{"formula": "Rb-Ag-Au compound RbAg3Au2", "sg": "P6/mmm, no. 191", "case": "(21-31) surface", "xc": "r²SCAN", "surface energy [J/m²]": 0.7}
{"formula": "silicon(IV) oxide", "sg": "C2/c, no. 15", "observed": "SiO2 (rutile (stishovite), P42/mnm): highest zone-centre phonon 967 cm⁻¹ (Raman scattering)", "xc": "r²SCAN", "highest vibration at Γ, without the longitudinal shift [cm⁻¹]": 1237, "share of the strongest infrared line between 770 and 1250 cm⁻¹ in the strength of all [%]": 15, "strength of the strongest infrared line between 770 and 1250 cm⁻¹ [km/mol per formula unit]": 391, "strength per volume of all the infrared lines between 770 and 1250 cm⁻¹ [km/mol per Å³]": 56.02, "strongest infrared line between 770 and 1250 cm⁻¹ [cm⁻¹]": 1099}
{"formula": "V3B4", "sg": "P42/nmc", "xc": "r²SCAN", "bulk modulus [GPa]": 294}
{"formula": "A7 elemental phosphorus", "observed": "P (white phosphorus, I-43m): Grüneisen parameter 1.28 (derived from expansion, compressibility and heat capacity); P (white, I-43m): linear thermal expansion coefficient 124 10⁻⁶/K (mean value, solid below melting point)", "xc": "r2SCAN+rVV10, quasi-harmonic to first order", "mean linear thermal expansion from 300 to 1000 K by r2SCAN [10⁻⁶/K]": 14.3, "thermal pressure coefficient at 300 K by r2SCAN [MPa/K]": 2.13, "mean Grüneisen parameter at 300 K by r2SCAN": 0.94, "mean linear thermal expansion at 300 K by r2SCAN [10⁻⁶/K]": 13.6}
{"formula": "cuprous phosphate", "sg": "P-3m1, no. 164", "xc": "r2SCAN+rVV10", "density [g/cm³]": 5.37, "energy above competing phases [meV/atom]": 101, "cohesive energy [eV/atom]": 4.69}
{"formula": "AgSn2Sb3 (silver tin antimonide)", "sg": "Cc, no. 9", "case": "(11-1) surface", "xc": "r2SCAN+rVV10", "surface energy [J/m²]": 0.5}
{"formula": "Ca2FeMo3O12 (calcium iron molybdenum oxide)", "sg": "I4_1/a, no. 88", "xc": "r2SCAN+U", "net magnetic moment [μB per atom]": 0.0}
{"formula": "BeSiP2", "sg": "Pna2_1, no. 33", "xc": "r²SCAN", "static dielectric constant": 10}
{"formula": "Ba2Ta5Nb9WO32", "sg": "P1, no. 1", "xc": "r²SCAN", "shear modulus [GPa]": 72, "Young's modulus [GPa]": 185}
{"formula": "LiCu2Sn", "sg": "Fm-3m", "xc": "r²SCAN", "root-mean-square Fermi velocity [10⁵ m/s]": 12.21, "plasma frequency along a [eV]": 7.67, "plasma frequency along b [eV]": 7.67, "plasma frequency along c [eV]": 7.67}
{"formula": "TbCoC2 (terbium cobalt carbide)", "sg": "Amm2, no. 38", "xc": "r²SCAN", "remark": "4f moments left out", "net magnetic moment [μB per atom]": 0.0}
{"formula": "ZnInOF3", "sg": "Amm2, no. 38", "xc": "r2SCAN+rVV10", "volume [Å³ per atom]": 13}
{"formula": "Li4Mg4Pt3AuIn4", "sg": "P-43m, no. 215", "xc": "GGA-PBEsol", "computed band gap [eV]": 0.0}
{"formula": "Ca-Ni compound Ca2Ni", "sg": "Pnma, no. 62", "xc": "r²SCAN", "formation energy [eV per atom]": -0.1}
{"formula": "KRuO3 (potassium ruthenium oxide)", "sg": "Pm-3m, no. 221", "xc": "r²SCAN", "formation energy [eV per atom]": -1.4}
{"formula": "V3Mo3C5 (vanadium molybdenum carbide)", "sg": "Cm, no. 8", "case": "spin-orbit: if heavy", "xc": "isotropic Eliashberg theory in r2SCAN", "superconducting temperature by isotropic Eliashberg theory [K]": 2.3}
{"formula": "gupeiite (triiron silicide)", "observed": "volume 11.24 Å³/atom (diffraction)", "xc": "r²SCAN", "volume [Å³ per atom]": 11}
{"formula": "BaSnGe (barium tin germanide)", "sg": "Pnma, no. 62", "case": "(111) surface", "xc": "r²SCAN", "surface energy [J/m²]": 0.4}
{"formula": "rubidium auride", "sg": "Fm-3m, no. 225", "xc": "r2SCAN+rVV10", "shear modulus [GPa]": 5, "Young's modulus [GPa]": 14}
{"formula": "CsNa8Br (cesium sodium bromide)", "sg": "P4mm, no. 99", "xc": "optB86b-vdW", "net magnetic moment [μB per atom]": 0.0}
{"formula": "Pd4H3 (palladium hydride)", "sg": "Cmmm, no. 65", "xc": "r²SCAN", "volume [Å³ per atom]": 10}
{"formula": "Au3Ge2Si3P6", "sg": "I-43m", "case": "(332) surface", "xc": "r²SCAN", "remark": "may be polar", "surface energy [J/m²]": 0.9}
{"formula": "Ga", "sg": "Ibam", "case": "no spin", "xc": "r²SCAN", "formation energy [eV per atom]": 0.1}
{"formula": "Ni2VO4F", "sg": "C2/c, no. 15", "xc": "r2SCAN+U", "largest atomic moment [μB]": 1.71, "magnetisation [T]": 0.00, "lead of parallel spins over the best other order [meV per magnetic atom]": -8}
{"formula": "Cd2HfNbO6 (cadmium hafnium niobium oxide)", "sg": "R-3, no. 148", "xc": "r²SCAN", "shear modulus [GPa]": 28, "Young's modulus [GPa]": 77}
{"formula": "PtSbAs", "sg": "P2_13, no. 198", "xc": "r2SCANh", "volume [Å³ per atom]": 20}
{"formula": "SrCoSiH(102) surface", "sg": "P4/nmm, no. 129", "case": "without spin polarization", "xc": "r²SCAN", "surface energy [J/m²]": 1.1}
{"formula": "TiV2C3 (titanium vanadium carbide)", "sg": "P-3m1, no. 164", "xc": "anisotropic Eliashberg theory in PBEsol", "superconducting temperature by anisotropic Eliashberg theory [K]": 9.9}
{"formula": "SrCr2VO6 (strontium chromium vanadium oxide)", "sg": "Cmc2_1, no. 36", "xc": "r2SCAN+U", "bulk modulus [GPa]": 112}
{"formula": "CaAgBiTe3 (calcium silver bismuth telluride)", "sg": "R3m, no. 160", "xc": "r2SCAN+rVV10", "density [g/cm³]": 6.34, "energy above competing phases [meV/atom]": 44, "cohesive energy [eV/atom]": 3.30}
{"formula": "Ti5SiSb2(101) surface", "sg": "I4/mcm, no. 140", "xc": "r²SCAN", "work function [eV]": 3.8}
{"formula": "RbGdHf2O6 (rubidium gadolinium hafnium oxide)", "sg": "Cmc2_1, no. 36", "xc": "r²SCAN", "volume [Å³ per atom]": 14}